Simulation summary

Experimentally, PrKP4O12 (P21) has a volume of 13.73 Å³/atom (296 K, diffraction). At the r²SCAN level, monoclinic PrKP4O12 [C2/c] shows a V/N of 13.8 Å³ per atom.
At the r²SCAN level, Cr3Pd7 [C2/m] shows a theoretical energy gap of 0.00 eV.
At the r²SCAN level, tetragonal Ag2Pd9Hf [P4/mmm] shows a CIELAB lightness of 80, a CIE a* of 4, a CIELAB b* of -2 and a C*ab of 4.
At the r²SCAN level, orthorhombic GaZn5Ca2 [Cmcm] shows an average Ca Bader charge of 1.37 e, an average Zn Bader charge of -0.38 e and an average Ga Bader charge of -0.85 e.
At the r²SCAN level, Ni5Al2Si [Pbam] shows a formation enthalpy of -0.56 eV atom⁻¹.
At the r²SCAN level, tetragonal Nb4InO5F [P4/mmm] shows an elastic stiffness constant C11 of 443 GPa, an elastic stiffness constant C12 of 89.5 GPa, an elastic stiffness constant C13 of 71.4 GPa, an elastic stiffness constant C33 of 200 GPa, an elastic stiffness constant C44 of 48.4 GPa and an elastic stiffness constant C66 of 107 GPa.
In the lab, Ca5P3O12Cl (chlorapatite) shows a bulk modulus of 93 GPa. At the r²SCAN level, chlorapatite (Ca5P3O12Cl) [P63/m] shows a ∂Eg/∂p of 51.7 meV/GPa, a theoretical change in band gap per unit volumetric strain of -3.84 eV, a theoretical change in the smallest direct energy gap per unit volumetric strain of -3.79 eV and a bulk modulus (K) of 74.3 GPa.
At the r²SCAN level, trigonal TaTi3C2As2 [P3m1] shows an average Ti Bader charge of 1.60 e, an average Ta Bader charge of 1.64 e, an average C Bader charge of -2.01 e and an average As Bader charge of -1.20 e.
According to r²SCAN, orthorhombic GaNa2KO3 [Pnma] has a Vzz at the K nucleus of -3.65 ×10²¹ V/m², a (Vxx − Vyy)/Vzz at the K site of 0.06, an absolute value of the nuclear quadrupole coupling constant of potassium of 5.33 MHz, a maximum potassium nuclear quadrupole resonance (NQR) frequency of 2.67 MHz, a Vzz at the Na nucleus of 1.12 ×10²¹ V/m² and a (Vxx − Vyy)/Vzz at the Na site of 0.30.
According to r²SCAN, Mg3MnN3 [Cmcm] has a theoretical direct band gap of 1.08 eV.
At the r²SCAN level, tetragonal RuLaAs2 [I4/mmm] shows a V/N of 21.6 Å³ per atom.
At the r²SCAN level, BaCdGa4O8 [Imm2] shows a formation enthalpy of -2.14 eV atom⁻¹.
At the r²SCAN level, HfIn2 [Pnma] shows a Hf 5d partial density of states at the Fermi level per eV per Hf atom of 0.61, an In 5s partial density of states at the Fermi level per eV per In atom of 0.024 and an In 5p partial density of states at the Fermi level per eV per In atom of 0.12.
At the r²SCAN level, hexagonal Sc2S [P63/mmc] shows a CIELAB lightness of 68, a CIE a* of -2, a CIELAB b* of 15 and a C*ab of 15.
At the r²SCAN level, La2CrVS6 [P21/c] shows a net magnetic moment μ of 0.50 μ_B/atom.
According to r²SCAN, monoclinic Sn4Pd2La3 [C2/m] has a reflectivity (450 nm) of 42 %, a reflectivity (550 nm) of 43 %, a reflectivity (633 nm) of 46 % and a reflectivity (650 nm) of 47 %.